| Crystal | Space group | Case | Functional | Remark | Result | measured |
|---|---|---|---|---|---|---|
| WZ InP | - | - | DFT-PBEsol | - | shear modulus (Hill average) 31.81 GPa; Young's modulus (Hill average) 82.37 GPa; elastic constant C11 112.9 GPa; elastic constant C12 49.25 GPa; elastic constant C13 36.90 GPa | InP (F-43m): shear modulus = 34 GPa; InP (zincblende, F-43m): Young's modulus = 93.8 GPa (isotropic polycrystal average) |
| cubic O4 Sc2 Zn1 | Fd-3m | - | MACE-MPA-0 (machine-learned potential) | - | shear modulus (Hill average) 70.01 GPa; Young's modulus (Hill average) 183.0 GPa; elastic constant C11 224.4 GPa; elastic constant C12 124.5 GPa; elastic constant C44 87.81 GPa; Poisson's ratio (Hill average) 0.307 | - |
| monoclinic Pb2 S1 Se1 | P2/m | - | PET-MAD-S 1.6 (machine-learned potential) | - | shear modulus (Hill average) 24.90 GPa; Young's modulus (Hill average) 64.38 GPa; Poisson's ratio (Hill average) 0.293; longitudinal speed of sound in a polycrystal 3.311 km/s; transverse speed of sound in a polycrystal 1.792 km/s; elastic Debye temperature 195.8 K | - |
| inverse perovskite Sc3InN | - | - | PET-OMat-S (machine-learned potential) | - | shear modulus (Hill average) 83.41 GPa; Young's modulus (Hill average) 197.7 GPa; elastic constant C11 209.8 GPa; elastic constant C12 51.85 GPa; elastic constant C44 86.52 GPa | - |
| tetragonal C3 Ge1 Si2 | I-4m2 | at the lattice parameters of PbSi2C3 | PET-OMat-S (machine-learned potential) | - | shear modulus (Hill average) 133.5 GPa; Young's modulus (Hill average) 274.0 GPa; elastic constant C11 293.8 GPa; elastic constant C12 -20.99 GPa; elastic constant C13 18.32 GPa; elastic constant C33 248.7 GPa | - |
| Ca5Cl2Br8 | P4/n | - | PET-OMAD-S (machine-learned potential) | - | shear modulus (Hill average) 16.06 GPa; Young's modulus (Hill average) 41.34 GPa; elastic constant C11 61.81 GPa; elastic constant C12 24.08 GPa; elastic constant C13 18.38 GPa; elastic constant C33 49.02 GPa | - |
| monoclinic O8 Si3 Sn1 | C2 | - | rigid-ion Morse (force field) | - | shear modulus (Hill average) 21.64 GPa; Young's modulus (Hill average) 37.64 GPa | - |
| trigonal Hg1 Pb2 S2 Te1 | P3m1 | - | PET-OMAD-S (machine-learned potential) | - | shear modulus (Hill average) 5.68 GPa; Young's modulus (Hill average) 15.77 GPa; elastic constant C11 58.20 GPa; elastic constant C12 48.89 GPa; elastic constant C13 6.52 GPa; elastic constant C33 22.01 GPa | - |
| trigonal Al3 As2 P1 | P3m1 | - | PET-MAD-S 1.6+D3(BJ) (machine-learned potential) | - | shear modulus (Hill average) 42.34 GPa; Young's modulus (Hill average) 106.6 GPa; elastic constant C11 138.9 GPa; elastic constant C12 45.40 GPa; elastic constant C13 36.41 GPa; elastic constant C33 149.0 GPa | - |
| orthorhombic Cu1 Ga1 S2 | Amm2 | - | SevenNet-0+D3(BJ) (machine-learned potential) | - | shear modulus (Hill average) 18.81 GPa; Young's modulus (Hill average) 51.63 GPa; highest zone-centre vibration of the computed cell 337.4 cm⁻¹; energy relative to the I-42d order 81.16 meV/atom; Poisson's ratio (Hill average) 0.372; longitudinal speed of sound in a polycrystal 4.580 km/s | - |
| trigonal Cu1 Ga1 O2 | P3m1 | - | SevenNet-l3i5 (machine-learned potential) | - | shear modulus (Hill average) 21.72 GPa; Young's modulus (Hill average) 61.28 GPa; elastic constant C11 140.1 GPa; elastic constant C12 91.06 GPa; elastic constant C13 98.24 GPa; elastic constant C33 185.5 GPa | - |
| FeCoNi | P3m1 | - | PET-OMat-S (machine-learned potential) | - | shear modulus (Hill average) 56.34 GPa; Young's modulus (Hill average) 152.0 GPa; elastic constant C11 289.0 GPa; elastic constant C12 138.8 GPa; elastic constant C13 84.52 GPa; elastic constant C33 316.1 GPa | FeCoNi (Fm-3m): Young's modulus = 162 GPa (polycrystal); FeCoNi (fcc, Fm-3m): shear modulus = 62.1 GPa |
| alpha-Fe | - | - | SevenNet-l3i5 (machine-learned potential) | - | shear modulus (Hill average) 56.67 GPa; Young's modulus (Hill average) 143.7 GPa; elastic constant C11 134.7 GPa; elastic constant C12 87.26 GPa; elastic constant C44 100.2 GPa | shear modulus = 78 GPa (polycrystal, 300 K), Young's modulus = 197 GPa (298 K), C11 = 228 GPa (single crystal, 298 K, adiabatic), C12 = 140 GPa (α, 298 K), C44 = 116 GPa (α, 298 K) |
| Pt4GeSi3 | Pm | - | MACE-MPA-0 (machine-learned potential) | - | shear modulus (Hill average) 60.91 GPa; Young's modulus (Hill average) 164.4 GPa; Poisson's ratio (Hill average) 0.350; longitudinal speed of sound in a polycrystal 4.594 km/s; transverse speed of sound in a polycrystal 2.208 km/s; elastic Debye temperature 296.0 K | - |
| tetragonal N2 Si1 Zr1 | P4/mmm | - | PET-OMAD-S (machine-learned potential) | - | shear modulus (Hill average) 79.47 GPa; Young's modulus (Hill average) 208.8 GPa; elastic constant C11 359.8 GPa; elastic constant C12 108.9 GPa; elastic constant C13 101.6 GPa; elastic constant C33 339.1 GPa | - |
| Ta2CoCu | P4/mmm | - | PET-OMat-S (machine-learned potential) | - | shear modulus (Hill average) 40.12 GPa; Young's modulus (Hill average) 112.4 GPa; elastic constant C11 265.4 GPa; elastic constant C12 158.1 GPa; elastic constant C13 149.7 GPa; elastic constant C33 256.3 GPa | - |
| trigonal Hf1 S2 Se2 Sn1 | P3m1 | at the lattice parameters of SnPtS2Se2 | PBE+D3(BJ) | - | shear modulus (Hill average) 33.99 GPa; Young's modulus (Hill average) 86.90 GPa; elastic constant C11 134.4 GPa; elastic constant C12 40.63 GPa; elastic constant C13 37.62 GPa | - |
| fcc Ti | - | - | PET-OMat-S (machine-learned potential) | - | shear modulus (Hill average) 34.30 GPa; Young's modulus (Hill average) 90.75 GPa; elastic constant C11 116.1 GPa; elastic constant C12 70.15 GPa; elastic constant C44 44.89 GPa | Ti (P63/mmc): shear modulus = 44.8 GPa (polycrystal, 298 K), Young's modulus = 110 GPa (annealed) |
| InGa3Al2N6 | Cm | - | PET-OMAD-S+D3(BJ) (machine-learned potential) | - | shear modulus (Hill average) 89.48 GPa; Young's modulus (Hill average) 230.7 GPa | - |
| monoclinic Ba4 Ga1 O8 Ta1 | C2/m | - | MACE-MPA-0 (machine-learned potential) | - | shear modulus (Hill average) 48.87 GPa; Young's modulus (Hill average) 125.5 GPa; Poisson's ratio (Hill average) 0.284; longitudinal speed of sound in a polycrystal 4.907 km/s; transverse speed of sound in a polycrystal 2.695 km/s; elastic Debye temperature 352.3 K | - |
| Ni4AgCuSn2 | P4/mmm | - | SevenNet-l3i5 (machine-learned potential) | doubtful: it relaxed to a cell whose proportions differ from the given one's by over 8% | shear modulus (Hill average) 34.65 GPa; Young's modulus (Hill average) 95.99 GPa; elastic constant C11 189.1 GPa; elastic constant C12 96.08 GPa; elastic constant C13 131.5 GPa; elastic constant C33 156.1 GPa | - |
| monoclinic Ni3 Pd1 Si4 | Pm | - | MACE-MPA-0 (machine-learned potential) | - | shear modulus (Hill average) 69.69 GPa; Young's modulus (Hill average) 182.4 GPa; Poisson's ratio (Hill average) 0.308; longitudinal speed of sound in a polycrystal 6.259 km/s; transverse speed of sound in a polycrystal 3.294 km/s; elastic Debye temperature 469.3 K | - |
| cubic NaNbO3 | - | - | DFT-PBE | - | shear modulus (Hill average) 103.8 GPa; Young's modulus (Hill average) 261.7 GPa; energy relative to the R-3 structure 33.77 meV/atom; Poisson's ratio (Hill average) 0.260; longitudinal speed of sound in a polycrystal 8.594 km/s | - |
| spinel ZnIn2S4 | - | - | DFT-PBEsol | - | shear modulus (Hill average) 30.50 GPa; Young's modulus (Hill average) 80.84 GPa; elastic constant C11 101.6 GPa; elastic constant C12 64.83 GPa; elastic constant C44 42.84 GPa | - |
| rock-salt LaN | - | - | DFT (LDA) | - | shear modulus (Hill average) 75.88 GPa; Young's modulus (Hill average) 192.1 GPa; elastic constant C11 240.9 GPa; elastic constant C12 84.82 GPa; elastic constant C44 74.47 GPa | - |
| Ag2GaAlS4 | I-4 | - | MACE-MPA-0 (machine-learned potential) | - | shear modulus (Hill average) 18.67 GPa; Young's modulus (Hill average) 50.58 GPa; elastic constant C11 74.89 GPa; elastic constant C12 54.04 GPa; elastic constant C13 50.39 GPa; elastic constant C33 66.05 GPa | - |
| Ca4ZnO5 | I4/mmm | - | rigid-ion Morse (force field) | - | shear modulus (Hill average) 68.63 GPa; Young's modulus (Hill average) 173.7 GPa; elastic constant C11 204.9 GPa; elastic constant C12 106.0 GPa; elastic constant C13 53.88 GPa; elastic constant C33 273.6 GPa | - |
| orthorhombic Bi3 Ga1 In2 | Imm2 | - | PET-MAD-S 1.6 (machine-learned potential) | - | shear modulus (Hill average) 19.11 GPa; Young's modulus (Hill average) 48.52 GPa; Poisson's ratio (Hill average) 0.270; longitudinal speed of sound in a polycrystal 2.925 km/s; transverse speed of sound in a polycrystal 1.643 km/s; elastic Debye temperature 164.5 K | - |
| cubic Pt1 Si1 Ti1 | F-43m | - | DFT-PBEsol | - | shear modulus (Hill average) 74.01 GPa; Young's modulus (Hill average) 195.3 GPa; elastic constant C11 246.5 GPa; elastic constant C12 146.7 GPa; elastic constant C44 96.36 GPa | - |
| stannite-type Cu2ZnSnS4 | - | - | DFT-PBEsol | - | shear modulus (Hill average) 30.81 GPa; Young's modulus (Hill average) 81.89 GPa; elastic constant C11 104.0 GPa; elastic constant C12 68.75 GPa; elastic constant C13 66.81 GPa; elastic constant C33 105.6 GPa | - |
| monoclinic N6 Nb2 Ta1 V3 | Pm | - | PET-OMat-S (machine-learned potential) | - | shear modulus (Hill average) 221.9 GPa; Young's modulus (Hill average) 543.2 GPa | - |
| rhombohedral Mn4 Se1 Te3 | R-3m | - | MACE-MPA-0 (machine-learned potential) | - | shear modulus (Hill average) 26.09 GPa; Young's modulus (Hill average) 65.57 GPa; Poisson's ratio (Hill average) 0.256; longitudinal speed of sound in a polycrystal 3.613 km/s; transverse speed of sound in a polycrystal 2.068 km/s; elastic Debye temperature 239.9 K | - |